First-principles data

- Hf6AlAs2 in P-62m: HSE06 volume per atom 19.5 Å^3/atom
- TaNb2WTe8 in Imm2: rVV10 volume per atom 27.5 Å^3/atom
- InMnF3 in Ama2: r2SCAN (remark: not the ground state) volume per atom 18.4 Å^3/atom
- Nb3VO10 in Pm: r2SCAN+D3(BJ) volume per atom 12.2 Å^3/atom
- PtInGa in F-43m: PET-OMat-S (machine-learned potential) volume per atom 20.6 Å^3/atom
- CsTlF2 in C2/m: HSE06 volume per atom 26.4 Å^3/atom
- Sr4CdInSnSi in Cm: PBEsol volume per atom 32.6 Å^3/atom
- Cu3AuIn5Sn3 in Cm: PBEsol volume per atom 21.6 Å^3/atom
- MgHg3S4 in P-43m: HSE06 volume per atom 25.2 Å^3/atom
- Pd3PtP2Te6 in P-3m1: r2SCAN volume per atom 23.5 Å^3/atom
- La2ZrScBiSb in Imm2: SG4 volume per atom 28.0 Å^3/atom
- ThZn4 in I4/mmm: PBEsol volume per atom 18.0 Å^3/atom [measured: volume = 18.87 Å³/atom (diffraction)]
- Mg2La3Cd in Amm2: r2SCAN volume per atom 29.5 Å^3/atom
- SnGeSe4 in P21/m: HSE06+D3 volume per atom 24.9 Å^3/atom
- Hf2MoPd in Fm-3m: PET-MAD-S 1.6 (machine-learned potential) volume per atom 17.9 Å^3/atom
- Ti8Mo4NiRh3 in Pm-3m: r2SCAN volume per atom 14.9 Å^3/atom
- ZrTaPtGe2 in Cm: PBEsol volume per atom 16.9 Å^3/atom
- bismuth selenide bromide in P3m1: LDA volume per atom 29.4 Å^3/atom
- Ba4La4Sb3As in Amm2: PBEsol (remark: doubtful: it relaxed to a cell whose proportions differ from the given one's by over 8%) volume per atom 35.4 Å^3/atom
- CuMoO4-III in P-1: PET-OMat-S (machine-learned potential) (remark: not the ground state) volume per atom 11.8 Å^3/atom [measured: volume = 11.13 Å³/atom (diffraction)]
- Ag2InGaGeO6 in C2: PBEsol volume per atom 13.6 Å^3/atom
- K3Ag3As2 in R-3m: r2SCAN (remark: doubtful: two programs disagree under PBEsol) volume per atom 27.6 Å^3/atom [measured: volume = 27.64 Å³/atom (diffraction)]
- TiMnIrSn in F-43m: r2SCAN volume per atom 14.9 Å^3/atom
- CaGe3 in I4/mmm: PBEsol volume per atom 20.1 Å^3/atom